Calculated properties

According to PBEsol, Sc2SiGeO7 [Cm, No. 8] (-2.25% (001) biaxial strain, out-of-plane dimension fixed) has a static k value of 11.

At the HSE06+BSE level, NaLiMgCl4 [P2/m] shows a binding energy E_bind of the lowest momentum-direct exciton of 0.763 eV, a lowest bright exciton energy of 6.136 eV and an index of refraction at 589 nm (excitons included) of 1.782.

At the HSE06 level, InGa2AsBi2 [I-4m2, No. 119] shows a computed E_g of 0.0 eV.

According to PET-MAD-S 1.6 (machine-learned potential), AlAgTeSe [Pm, No. 6] has a B_0 of 45 GPa.

According to HSE06, GaAgHf [Amm2, No. 38] has a DOS within ~0.4 eV of E_F of 0.422 states/eV per atom and a max. Γ phonon freq. (computed cell) of 219.2 1/cm.

At the optB88-vdW level, ZrNbAs [P4/nmm] shows a DOS within ~0.2 eV of E_F of 0.604 states/eV per atom.

Experimentally, unstrained MoS2 (P63/mmc) has a thermal conductivity of 52 W/(m K) (298 K, few-layer) and a thermal conductivity of 50 W/(m K) (in the basal plane, bulk). Experimentally, unstrained MoS2 (phase not stated) has a thermal conductivity of 4.75 W/(m K) (along c, 298 K, bulk, approximate value). According to PET-OMat-S+D3(BJ) (machine-learned potential), rhombohedral MoS2 (+1% [0001] uniaxial strain) has a direction-averaged lattice contribution to the thermal conductivity at room temperature of 64.38 W/m-K, a lattice thermal conductivity κ_⊥ (normal to c) at room temperature of 95.35 W/m-K, a c-axis κ_lat at room temperature of 2.438 W/m-K and an average lattice thermal conductivity of the isotopically pure crystal at room temperature of 77.08 W/m-K.

At the PBEsol level, Ni3Mo [P63/mmc, No. 194] shows a second-order elastic constant C33 of 452.3 GPa, a second-order elastic constant C44 of 82.85 GPa, a Poisson's ratio ν_H in the Hill approximation of 0.323, a polycrystalline longitudinal sound velocity of 6.308 km/s, a S-wave velocity of the polycrystalline material of 3.229 km/s and a Θ_D (elastic) of 477.4 K.

At the r2SCAN+rVV10 level, PdSc3O [I4/mcm, No. 140] (remark: doubtful: it includes the strain energy of another functional's geometry) shows a formation energy of -1.8 eV per atom.

According to LDA, Ge3Se [Cmcm] (remark: doubtful: it includes the strain energy of another functional's geometry) has a formation energy of 0.1 eV per atom.

At the PBEsol level, Ra4SO3 [C2/m, No. 12] shows a static k value of 20.

As measured, Ca2SiO4 (Pnma) has a volume of 13.72 Å³/atom (diffraction). According to MACE-MPA-0+D3(BJ) (machine-learned potential), calcio-olivine (Ca2SiO4) has a cell volume per atom of 14 Å3/atom.

At the OFR2 level, Pt2Mg [P-62m, No. 189] shows a DOS within ~0.2 eV of E_F of 0.454 states/eV per atom.

According to MACE-MPA-0 (machine-learned potential), In2Pd [Fm-3m, No. 225] has a lowest zone-center optical phonon frequency (negative if imaginary) of 121.5 1/cm.

According to PBEsol+D3, Zn2MgO3 [I-4m2, No. 119] ((110) biaxial strain, ε = -1.5%) has an elastic strain energy of 1.370 meV/atom and an average in-plane stress (tensile positive) of -1.327 GPa.

According to vdW-DF-cx, MoO2I2 [C2/c, No. 15] (P = 4 GPa) has a computed E_g of 0.0 eV.